Compound & Symmetry & System & Theory & Result & measured \\
\hline
AgC$_{2}$Sc & P4/nmm & - & PW91 & enthalpy of formation 0.13 eV per atom & - \\
K$_{2}$NbO$_{6}$Ta & P4/mmm & - & PBEsol & CBM effective mass 0.39 m_e & - \\
AuCs & Pm$\bar{3}$m & - & PET-MAD-S 1.6 (machine-learned potential) & average volume per atom 38.5 Å³ per atom & volume = 38.60 Å³/atom (293 K, diffraction) \\
Pb2SnTiO6 & P21/c & +1.5% biaxial strain in the (001) plane & PBEsol & calculated direct band gap 1.577 eV & - \\
Ac$_{2}$SnZn & Fm$\bar{3}$m & under biaxial strain of +1% in the (001) plane & r²SCAN & lowest zone-centre optic mode frequency (negative when imaginary) 78.91 1/cm & - \\
TaSnSi8C10 & R3m & - & GFN1-xTB (tight binding) & DOS near E$_{F}$ (about ±0.4 eV) 0.157 states/eV per atom & - \\
AgCs$_{2}$O$_{4}$V & Cmc2$_{1}$ & - & PBE+U & average volume per atom 22.0 Å³ per atom & - \\
In2ScAlN4 & P3m1 & - & SevenNet-0 (machine-learned potential) & average volume per atom 14.3 Å³ per atom & - \\